We ran DFT (r2SCAN) on Mo-site W in molybdenum mononitride (P3m1, No. 156) (1 in 18) and found that its energy of substitution is 0.38 eV.
We ran WC on Ru substituting for Ag in AgAlTe2 (I-42d) (10% Ru) and found that its net spin magnetic moment per cell is 3 μ_B and its maximum atom-resolved spin moment is 1.746 μ_B.
We ran hybrid DFT (HSE06) on a neutral In vacancy in Y2InAlN4 (Pm) (32-atom cell, from the pure elements) (remark: doubtful: it includes the strain energy of another functional's geometry) and found that its formation energy is 5.63 eV.
We ran DFT (r2SCAN) on TaLa2N3O (Immm, No. 71) and found that its hole effective mass (harmonic mean over directions) is 0.403 m₀.
We ran DFT (r2SCAN) on Ba2BiSbO6 (C2/m) and found that its energy of mixing ΔE_mix (reference states: BaBiO3 and BaSbO3, both in space group C2/m) is -141.3 meV/atom.
When the AgScTe2(1 0 1) surface (P-421m, No. 113) (15.1 Å film) is calculated with BEEF-vdW, the electron affinity is 4.53 eV.
We ran OFR2 on the RhRu2(0001) surface (P-3m1, No. 164) (12.8 Å film) and found that its near-Fermi-level density of states (DOS, window half-width ≈ 0.2 eV) is 1.261 states/eV per atom.
We ran DFT-PBEsol on Ga substituting for In (next to 4 Au, 3 Sb and 3 Sn) in Au4In3SnSb4 (Cm) (1 in 9) and found that its energy of substitution is 0.13 eV.
When Au7Pd (Fm-3m, No. 225) is calculated with DFT (r2SCAN), the lattice parameter a is 8.190 Å.
When the (11-20) surface of W3MoC4 (P-6m2) (5.8 Å film) is calculated with r2SCAN+SOC, the workfunction is 4.60 eV.
We ran hybrid DFT (HSE06) on a neutral Te-site vacancy (site 4 of 4) in MoTiW2Te8 (P-6m2, No. 187) (36-atom cell, from the pure elements) (remark: doubtful: it includes the strain energy of another functional's geometry) and found that its formation energy is 0.41 eV.
When Al5Ga2N7 (Imm2, No. 44) is calculated with DD-RSH-CAM, the calculated largest Eg near the Fermi energy is 5.251 eV and the calculated ε(lowest unoccupied) − ε(highest occupied) is 5.251 eV.
When Co2FeGe2 (Pmma, No. 51) is calculated with r2SCAN+rVV10, the near-Fermi-level density of states (DOS, window half-width ≈ 0.4 eV) is 0.630 states/eV per atom, the spin polarization near EF is -34.08 % and the maximum atom-resolved spin moment is 2.755 μ_B.
When Mg-site Zr in chalcopyrite magnesium germanium diphosphide (1 in 10) is calculated with r2SCAN+D3(BJ)-ATM, the net spin magnetic moment per cell is 2 μ_B and the maximum atom-resolved spin moment is 0.701 μ_B.
When a neutral As vacancy in Sc4SiAsS2 (P2/m) (32-atom cell, from the pure elements) is calculated with DFT-PBEsol, the formation energy is 3.08 eV.
When Zn3HgCdSe5 (Imm2, No. 44) is calculated with DFT-PBEsol (remark: without LO-TO splitting), the highest Γ-point phonon frequency is 227 cm⁻¹.
When the Al4Ni2Co3Ru3(1 0 0) surface (P2/m, No. 10) (12.1 Å film) is calculated with DFT (r2SCAN) (remark: doubtful), the workfunction is 4.79 eV.
When the lead monoselenide(11-20) surface (P63/mmc, No. 194) (6.3 Å film) is calculated with mTASK, the electron affinity is 3.65 eV. As measured, PbSe (Fm-3m) has an electron affinity of 4.2 eV.
When the Zn2Sc(10-10) surface (P63/mmc, No. 194) (13.5 Å film) is calculated with DFT-PBEsol, the near-Fermi-level density of states (DOS, window half-width ≈ 0.2 eV) is 0.921 states/eV per atom.
We ran MEAM (force field) on iridium (R-3m, No. 166) and found that its atomic volume is 14.2 Å³ per atom. Experiment gives Ir (Fm-3m) a volume of 14.15 Å³/atom (diffraction).
We ran DFT (LDA) on a neutral Se vacancy in Ni3Bi2Se2 (I213) (28-atom cell) and found that its near-Fermi-level density of states (DOS, window half-width ≈ 0.4 eV) is 0.453 states/eV per atom.
We ran DFT-PBEsol on Ag-site Mg in MnAg2F5 (C2/c, No. 15) (1 in 8) (remark: doubtful: it relaxed to a cell whose proportions differ from the given one's by over 8%) and found that its energy of substitution is -5.00 eV.
When Sr-site Eu in BiSrAs (C2/c, No. 15) (1 in 10) is calculated with hybrid DFT (HSE06), the energy of substitution is -0.09 eV.
We ran optB88-vdW on Ir-site Co (site 1 of 2) in Ir2Si (Pnma, No. 62) (1 in 16) and found that its near-Fermi-level density of states (DOS, window half-width ≈ 0.4 eV) is 0.530 states/eV per atom.
When the Nb2ZrN(1 0 1) surface (P4/nmm, No. 129) (9.4 Å film) is calculated with hybrid DFT (HSE06), the near-Fermi-level density of states (DOS, window half-width ≈ 0.2 eV) is 0.610 states/eV per atom.
When the SnIr2LaSb(1 0 0) surface (P4/nmm, No. 129) (8.8 Å film) is calculated with hybrid DFT (HSE06), the near-Fermi-level density of states (DOS, window half-width ≈ 0.2 eV) is 0.419 states/eV per atom.
When the Co7Fe(11-20) surface (P-6m2, No. 187) (6.1 Å film) is calculated with hybrid DFT (HSE06), the magnetization M is 2.08 μB per atom.
When the YHOSe(0 1 0) surface (P21/m, No. 11) (13.8 Å film) is calculated with hybrid DFT (HSE06), the electron affinity is 1.97 eV.
We ran rev-vdW-DF2 on a two-dimensional structure of SnHfS2Te2 (P2/m, No. 10) (1 layer) and found that its formation energy is -0.61 eV per atom.
When Hf3FeCo8 (R3m) is calculated with DFT-PBEsol, the near-Fermi-level density of states (DOS, window half-width ≈ 0.4 eV) is 1.291 states/eV per atom, the spin polarization near EF is -42.87 % and the maximum atom-resolved spin moment is 2.703 μ_B.
We ran DFT (r2SCAN) on the ramsdellite titanium(IV) oxide(1 0 0) surface (Pnma, No. 62) (4.7 Å film) and found that its ionisation energy is 8.39 eV. In experiments on TiO2 (anatase, I41/amd), the ionisation energy is 7.3 eV (valence band maximum relative to vacuum).
When a neutral Al-site vacancy (next to 6 Al, 6 Co and 2 Cu) in Al6CuCo5 (Cmmm, No. 65) (36-atom cell, from the pure elements) is calculated with DFT (r2SCAN) (remark: doubtful: it includes the strain energy of another functional's geometry), the formation energy is 2.83 eV.